Simulation summary

PBEsol gives monoclinic AlIn3Si2S2 in #5 a ΔEf of -0.20 eV atom⁻¹.
LDA gives orthorhombic Ta2NbIr in #40 a DOS within ~0.2 eV of EF of 0.551 states/eV per atom.
r²SCAN gives cubic PtPdAgSb in #216 a ΔEf of -0.22 eV atom⁻¹.
r²SCAN predicts that L12 Mn3Ge in Pm-3m has a DOS within ~0.2 eV of EF of 0.608 states/eV per atom, an average electron speed at the Fermi level of 2.879 10⁵ m/s, a spin polarization P close to the Fermi level of -42.84 % and a largest local magnetic moment (spin contribution) of 3.242 μB. Experiment gives it an ordered moment of 0.87 μB (powder, for Mn, saturation magnetisation per Mn).
HSE06 gives TiRh in Cmcm (on the lattice of VRh) a DOS within ~0.4 eV of EF of 0.555 states/eV per atom.
MACE-MPA-0 (machine-learned potential) gives orthorhombic W3S8O in #65 (at 6 gigapascals) a volume of 23.3 A^3/atom.
MACE-MPA-0 (machine-learned potential) gives tetragonal Hf2Ti2GeSi in #99 a Voigt–Reuss–Hill shear modulus of 72.28 GPa, a VRH-averaged elastic modulus E of 186.9 GPa, a c11 of 181.6 GPa, a c12 of 129.1 GPa, a c13 of 112.2 GPa and a c33 of 309.9 GPa.
GFN1-xTB (tight binding) predicts that monoclinic GeSi3 in #9 (uniaxial strain ε = -1.5% along [100]) has a volume of 20.6 A^3/atom.
HSE06+D3(BJ) predicts that 1T-hafnium disulphide (at 4.5 gigapascals) has a calculated Eg^dir of 2.510 eV.
rVV10 gives monoclinic In3GaSe2S2 in #8 (at 3 gigapascals) a volume of 23.3 A^3/atom.
PBEsol gives trigonal Nb5WC3N3 in #156 a B0 of 337 GPa.
PET-OMAD-S+D3(BJ) (machine-learned potential) gives monoclinic sulfuric anhydride (SO3) in #14 (biaxially strained by +3% in the (010) plane) a lowest zone-center optical phonon frequency (negative if imaginary) of 34.94 1/cm.
HSE06 gives orthorhombic Li4CuPBrCl in #44 a ΔEf of -1.08 eV atom⁻¹.
r²SCAN gives monoclinic YHSSe in #11 a ΔEf of -1.49 eV atom⁻¹.
rev-vdW-DF2 predicts that V2ZrN in Cmmm has a DOS within ~0.2 eV of EF of 1.064 states/eV per atom and an average electron speed at the Fermi level of 2.036 10⁵ m/s.
AM05 predicts that rhombohedral Zr2Co3Al in #166 has a volume of 13.9 A^3/atom.
r²SCAN predicts that monoclinic GePtO4 in #10 has a volume of 10.1 A^3/atom.
r2SCAN+D3(BJ) predicts that Zn8S5Te3 in P3m1 has a ΔEf of -0.77 eV atom⁻¹.
PBEsol gives ZrTiSi2 in Pmn21 a resistivity ρ at 300 K of 21.2 μΩ cm.
LDA gives ZrPtSTeSe2 in Cm (remark: doubtful: it includes the strain energy of another functional's geometry) a mixing energy relative to ZrPtSSe3 and ZrPtSTe3 in the Pm structure of 17.35 meV per atom.
PET-OMAD-S (machine-learned potential) gives hexagonal Mg6Se5S in #189 a ΔEf of -1.29 eV atom⁻¹.
PBEsol gives CdTi4SnC2 in P-6m2 a resistivity ρ at 300 K of 16.5 μΩ cm.
HSE06 predicts that rhombohedral CdPtF6 in #148 has a calculated Eg^dir of 4.350 eV.
PBEsol predicts that Cd4SnS3Se2 in Imm2 has a volume of 21.4 A^3/atom.